Crystal	Space group	Functional	Remark	ΔHf [eV per atom]	measured
CsCl-type SiRu	-	r²SCAN	-	-0.7	SiRu (phase not stated): formation enthalpy -67 kJ/mol (298 K)
cubic WV2Ru	Fm-3m	PET-OMAD-S (machine-learned potential)	-	-0.2	-
CaRh2Ge2	I4/mmm	PBEsol	-	-0.8	-
hexagonal VMoN2	P-6m2	r²SCAN+SOC	doubtful: it includes the strain energy of another functional's geometry	-0.9	-
tetragonal YTiGe	P4/nmm	PET-OMat-S (machine-learned potential)	-	-0.7	-
tetragonal K2PdBr4 (dipotassium tetrabromopalladate)	P4/mmm	PBEsol	-	-1.3	formation enthalpy -938.1 kJ/mol, or -1.389 eV/atom (298.15 K, National Bureau of Standards selected thermochemical value)
trigonal ScAlN2	P3m1	PBEsol	-	-1.6	-
Nb2CGa MAX phase	P63/mmc	PBEsol	-	-0.6	-